Computed values

crystal  symmetry  case  method  remark  result  experiment
bixbyite dysprosium oxide  -  -  HSE06  4f levels left out  theoretical band gap 5.48 eV  band gap 5.0 eV
tetragonal Pd4YBaGe2Si2  P4/mmm, no. 123  (001) surface plane  r²SCAN  -  WF 1.53 eV  -
tetragonal V-Cu compound VCu  P4/nmm, no. 129  (001) surface plane  RPBE  -  O adsorption energy (RPBE) -0.86 eV; CO adsorption energy (RPBE) -1.03 eV; RPBE ΔΔE_ads (O − CO) 0.17 eV  -
tetragonal potassium nickel phosphide KNi4P3  P4/mmm, no. 123  -  PBEsol  -  V/N 15.4 Å3/atom  -
orthorhombic vanadium gallium carbide V5GaC2  Immm, no. 71  -  r²SCAN  -  ρ_calc 6.39 g/cc; energy relative to competing phases 48 meV atom⁻¹; energy of cohesion 5.66 eV/atom; D(E_F) 0.39 per eV per atom  -
tetragonal In4SbP3  I-42m, no. 121  -  r2SCAN+rVV10  -  theoretical lowest direct bandgap 0.61 eV  -
trigonal titanium ditelluride  P-3c1, no. 165  -  r2SCAN+rVV10  -  sliding barrier ΔE_slide 0.33 meV/Å^2; sliding energy barrier (higher value if there are two interlayer gaps) 0.33 meV/Å^2  -
BaCuSi2O6  Pc  -  HSE06  the magnetic order is undecided  largest site-resolved magnetic moment 0.74 μB; μ_0M 0.00 T; ferromagnetic stabilization energy relative to the lowest competing magnetic order -2.9 meV per magnetic atom  -
dolomite calcium magnesium carbonate  R-3, no. 148  element: O, temperature: 1200, vacancies: 2  PET-MAD corrected by r2SCAN+U, by classical dynamics  -  log₁₀ D*(O) (value or upper bound, 1200 K, 2% O vacancies, MD with a DFT-corrected MLIP) -6.79 cm²/s; log O-ion conductivity (or upper bound) at 1200 K with 2% O vacancies -1.46 log₁₀ of S/cm; activation energy for O diffusion with 2% O vacancies from MD with a DFT-corrected potential 0.58 eV  -
monoclinic Ca2Ba3Si2N6  C2/c, no. 15  -  r²SCAN  -  magnetic moment per atom 0.00 μB per atom  -
tetragonal Al8ZnPt4Ni6Ti  I4/mmm, no. 139  -  PBEsol  -  bulk modulus 188 GPa  -
Cu2MgSiS4  Pmn21  -  HSE06  -  theoretical lowest direct bandgap 3.06 eV; ρ_calc 3.37 g/cc; energy relative to competing phases -26 meV atom⁻¹  band gap 3.2 eV (powder, UV/Vis/NIR diffuse reflectance), density 3.392 g/cm³ (orthorhombic, from X-ray cell)
rhombohedral silver bromide Ag3Br4  R-3m, no. 166  -  r2SCAN+rVV10  the magnetic order is undecided  magnetic moment per atom 0.11 μB per atom  -
GaAsO4  I-4  -  HSE06  -  theoretical band gap 5.69 eV  -
Tl2Ce2O7  Fd-3m  -  r²SCAN  -  V/N 14.8 Å3/atom  -
orthorhombic zinc beryllium sulfide ZnBeS2  Pna2_1, no. 33  -  r²SCAN  -  pressure coefficient of the mean refractive index 3.15 10⁻³ per GPa; maximum stress-optic constant C 7.81 per TPa; largest longitudinal-mode acousto-optic figure of merit 1.22 10⁻¹⁵ s³/kg; highest value of the Brillouin figure n⁷p²/(ρv) 124.7 10⁻⁹ m² s/kg  -